With PBE, we obtain for Cd5SSe2Te2 in R3m an average volume per atom of 31.6 Å³ per atom. Calculations on Mg2GeO4 in I-42d with MACE-MPA-0+D3(BJ) (machine-learned potential) yield an average volume per atom of 12.3 Å³ per atom. Experimentally, Mg2GeO4 (Fd-3m) has a volume of 10.01 Å³/atom (diffraction).